formula  symmetry  case  functional  aqueous decomposition free energy ΔG_pbx at 0 V and pH 7 [eV per atom]  fraction of non-O, non-H atoms dissolved or released as gas at pH 7 and 0 V [%]  V(O-containing solid products)/V(parent) at pH 7, E = 0 V
orthorhombic CdHg4Mg6  Ibam, #72  pH: 7  a Pourbaix diagram (r2SCAN, with tabulated energies of ions and oxides)  2.17  64  0.0